{"compound": "BeAl₂SiN₄", "space_group": "Pc", "method": "HSE06", "theoretical Eg^dir [eV]": 6.54}
{"compound": "Sr₂BeN₂", "space_group": "I4/mmm", "method": "HSE06", "theoretical Eg^dir [eV]": 1.84, "theoretical Eg^SOC [eV]": 1.81, "ρ_calc [g/cm³]": 4.11, "ΔE vs. competing phases [meV/atom]": -8}
{"compound": "Ag₂MgGeS₄", "space_group": "I-4", "method": "HSE06", "theoretical Eg^dir [eV]": 2.46, "theoretical Eg^SOC [eV]": 2.45, "ρ_calc [g/cm³]": 4.05, "ΔE vs. competing phases [meV/atom]": -14}
{"compound": "GeAs", "space_group": "C2/m", "method": "HSE06", "theoretical Eg^dir [eV]": 0.73, "theoretical Eg^SOC [eV]": 0.71, "experimental value": "band gap 0.8 eV (monoclinic layered, single crystal, 77 K, scanning tunnelling spectroscopy)"}
{"compound": "Tl₂ThSe₃", "space_group": "P2₁/m", "method": "HSE06", "theoretical Eg^dir [eV]": 2.15, "theoretical Eg^SOC [eV]": 1.86}
{"compound": "Ag2GaAlS4", "space_group": "I-4", "method": "r2SCAN", "theoretical Eg^dir [eV]": 2.04}
{"compound": "Sr₂Mg₂P₃", "space_group": "C2/m", "method": "HSE06", "theoretical Eg^dir [eV]": 1.21, "theoretical Eg^SOC [eV]": 1.10}
{"compound": "Ag₂₄S₈ClF₇", "space_group": "R3", "method": "HSE06", "theoretical Eg^dir [eV]": 1.76}
{"compound": "Ca₄Te₃S", "space_group": "P-43m", "method": "HSE06", "theoretical Eg^dir [eV]": 3.32, "theoretical Eg^SOC [eV]": 3.07}
{"compound": "CdZn₂O₃", "space_group": "Cmc2₁", "method": "r2SCAN+rVV10", "theoretical Eg^dir [eV]": 0.63}
{"compound": "BiRuTe", "space_group": "P2₁/c", "method": "HSE06", "theoretical Eg^dir [eV]": 1.04, "theoretical Eg^SOC [eV]": 0.76}
{"compound": "orthorhombic LaScO3", "space_group": "Pnma", "method": "PBE0", "theoretical Eg^dir [eV]": 6.63, "theoretical Eg^SOC [eV]": 6.61, "ρ_calc [g/cm³]": 5.81, "ΔE vs. competing phases [meV/atom]": -46, "experimental value": "band gap 6.0 eV (onset of optical conductivity), density 5.786 g/cm³ (perovskite, from unit-cell volume)"}
{"compound": "BaEr₂Se₄", "space_group": "Pnma", "method": "HSE06", "remark": "4f levels left out", "theoretical Eg^dir [eV]": 2.10, "theoretical Eg^SOC [eV]": 1.99}
{"compound": "Nd2Pt2O7", "space_group": "Fd-3m", "method": "HSE06", "remark": "4f levels left out", "theoretical Eg^dir [eV]": 3.17, "theoretical Eg^SOC [eV]": 2.63}
{"compound": "Y₄Zr₃O₁₂", "space_group": "P-1", "method": "HSE06", "theoretical Eg^dir [eV]": 6.01, "theoretical Eg^SOC [eV]": 5.87, "ρ_calc [g/cm³]": 5.45, "ΔE vs. competing phases [meV/atom]": -14}
{"compound": "CuGeAsTe", "space_group": "Pca2₁", "method": "r2SCANh", "theoretical Eg^dir [eV]": 0.37, "ρ_calc [g/cm³]": 5.83, "ΔE vs. competing phases [meV/atom]": 19}
{"compound": "CuMg₂InSe₄", "space_group": "Cm", "method": "HSE06", "theoretical Eg^dir [eV]": 1.00, "theoretical Eg^SOC [eV]": 0.98}
{"compound": "MgZn₂Te₃", "space_group": "Cc", "method": "HSE06", "theoretical Eg^dir [eV]": 2.51}
{"compound": "SrSnO2", "space_group": "Pmmn", "method": "HSE06+D3", "theoretical Eg^dir [eV]": 1.89, "theoretical Eg^SOC [eV]": 1.78, "ρ_calc [g/cm³]": 4.97, "ΔE vs. competing phases [meV/atom]": 215}
{"compound": "HfSiO₄", "space_group": "F-43m", "method": "HSE06", "theoretical Eg^dir [eV]": 6.30}
{"compound": "Si(SeO₃)₂", "space_group": "P2₁/c", "method": "r2SCAN+D4", "theoretical Eg^dir [eV]": 5.08}
{"compound": "alpha′-Ga₂S₃", "space_group": "Cc", "method": "HSE06", "theoretical Eg^dir [eV]": 2.95, "experimental value": "band gap 2.8 eV"}
{"compound": "zinc-blende CdSe", "space_group": "F-43m", "method": "HSE06", "theoretical Eg^dir [eV]": 1.52, "experimental value": "band gap 1.7 eV (sphalerite, 300 K, direct)"}
{"compound": "PtCr₂O₈", "space_group": "C2/m", "method": "HSE06", "theoretical Eg^dir [eV]": 2.47}
{"compound": "Aurivillius-phase SrBi₂Ta₂O₉", "space_group": "Cmc2₁", "method": "HSE06", "theoretical Eg^dir [eV]": 3.75, "theoretical Eg^SOC [eV]": 3.74, "experimental value": "band gap 3.94 eV (photoconductivity)"}
{"compound": "Pb₃Ti₂O₇", "space_group": "I4/mmm", "method": "HSE06", "theoretical Eg^dir [eV]": 3.07, "theoretical Eg^SOC [eV]": 2.59}
{"compound": "Cu2CdSiO4", "space_group": "Pc", "method": "HSE06", "theoretical Eg^dir [eV]": 1.90}
{"compound": "BaLaAuS₃", "space_group": "Pnma", "method": "HSE06", "theoretical Eg^dir [eV]": 2.39, "theoretical Eg^SOC [eV]": 2.29}
{"compound": "SrCrTeO₆", "space_group": "P312", "method": "HSE06", "theoretical Eg^dir [eV]": 2.92}
{"compound": "rock-salt PbTe", "space_group": "Fm-3m", "system": "no spin", "method": "HSEsol", "theoretical Eg^dir [eV]": 1.02, "ρ_calc [g/cm³]": 8.34, "experimental value": "PbTe (altaite, Fm-3m): density 8.2 g/cm³; PbTe (rocksalt, Fm-3m): smallest direct gap 0.32 eV (300 K)"}
{"compound": "CuCd₂GaTe₄", "space_group": "I-42m", "method": "HSE06", "theoretical Eg^dir [eV]": 1.33, "theoretical Eg^SOC [eV]": 1.06}
{"compound": "HgGa2S2", "space_group": "R-3m", "method": "HSE06", "theoretical Eg^dir [eV]": 1.79, "theoretical Eg^SOC [eV]": 1.52}